DFT results

Nb$_5$Si$_3$ in I4/mcm, No. 140 (-3.6% biaxial strain in (110), no Poisson relaxation) was studied in DFT-r2SCAN, where its calculated energy band gap equals 0.00 eV. As measured, unstrained Nb5Si3 (I4/mcm) has a band gap of 0 eV (metallic, no gap). Within GW (G0W0@r²SCAN), MgCu$_2$SnS$_4$ in P$\bar{4}$2m, No. 111 is found to have a calculated energy band gap of 0.97 eV. Experimentally, MgCu2SnS4 (I-42m) has a band gap of 1.6 eV. NbZr$_5$N$_5$ in C2/m, No. 12 was studied in MS-B86bl, where its calculated energy band gap equals 0.00 eV. Within rev-vdW-DF2, Hf$_2$ZrSnS$_8$ in P2, No. 3 is found to have a calculated energy band gap of 0.15 eV. Within DFT-PBEsol, CaRhCoP$_2$ in I$\bar{4}$m2, No. 119 (-0.75% equibiaxial strain in (100)) is found to have a calculated energy band gap of 0.00 eV. Within DFT-HSE06, NaSrHgBi in F$\bar{4}$3m, No. 216 (-4.5% biaxial strain in (001), no Poisson relaxation) is found to have a calculated energy band gap of 0.55 eV. Within DFT-HSE06, TiTaNiAl5 in P4/mmm is found to have a calculated energy band gap of 0.00 eV. Au2InPd7Sn2 in Cm (at 10 GPa) was studied in DFT-HSE06, where its calculated energy band gap equals 0.00 eV. Within DFT (LDA), Li$_2$AgF$_3$ in P$\bar{3}$m1, No. 164 (under an applied pressure of 4.5 GPa) is found to have a calculated energy band gap of 2.01 eV. Within M08-HX, GeSc$_4$Se$_7$ in P$\bar{3}$m1, No. 164 (uniaxial [11$\bar{2}$0] strain of +1.5%) is found to have a calculated energy band gap of 3.63 eV. Within DFT-HSE06, BaBiCuTe$_3$ in Cmcm, No. 63 (in the BaYCuTe$_3$ lattice) is found to have a calculated energy band gap of 1.55 eV. Within DFT-r2SCAN, SrEuAu4Sn4 in P4mm is found to have a calculated energy band gap of 0.00 eV. Within DFT-HSE06, SnNb$_2$O$_6$ in C2/c, No. 15 is found to have a calculated energy band gap of 2.51 eV. In experiments on SnNb2O6 (C2/c), the band gap is 2.4 eV. Within PBEsol+DMFT, FeCoNi$_6$ in Cmcm, No. 63 (+1% equibiaxial strain in (010)) is found to have a calculated energy band gap of 0.00 eV. Within B1WC, SrFeBi$_2$O$_6$ in R3, No. 146 (uniaxial [0001] strain of +3%) (remark: doubtful: the step to a band edge, which was taken from another method's bands, may not hold here) is found to have a calculated energy band gap of 0.51 eV. Within vdW-DF-C09, In$_5$GaP$_3$Sb$_3$ in P3m1, No. 156 (uniaxial [0001] strain of +2.4%) is found to have a calculated energy band gap of 0.00 eV. Within DFT-HSE06, GeSn$_{11}$ in P31m, No. 157 is found to have a calculated energy band gap of 0.00 eV. Within evGW0@r²SCAN, PbSrTi$_2$O$_6$ in I$\bar{4}$2m, No. 121 (under an applied pressure of 4 GPa) is found to have a calculated energy band gap of 3.68 eV. In the lab, Pb0.5Sr0.5TiO3 (alloy) shows an optical gap of 3.55 eV (film). C$_9$H$_7$N$_5$ in P$\bar{1}$, No. 2 (under an applied pressure of 3 GPa) was studied in DFT (LDA), where its calculated energy band gap equals 3.48 eV. W2AlInS8 in Cm was studied in HSE12s, where its calculated energy band gap equals 0.66 eV. InGa$_5$P$_3$Sb$_3$ in P3m1, No. 156 (in the InAl$_5$P$_3$Sb$_3$ lattice) was studied in DFT-r2SCAN, where its calculated energy band gap equals 0.00 eV. PbCd$_2$ZnSe$_4$ in P1, No. 1 (ordering with P1 symmetry, 54% of pairs unlike) was studied in DFT (LDA), where its calculated energy band gap equals 0.78 eV. W3PtS6Se2 in C2/m was studied in rev-vdW-DF2, where its calculated energy band gap equals 0.00 eV. Within r²SCAN0, Ca$_2$LaInS$_4$ in P2/m, No. 10 (+2.4% equibiaxial strain in (001)) is found to have a calculated energy band gap of 1.35 eV.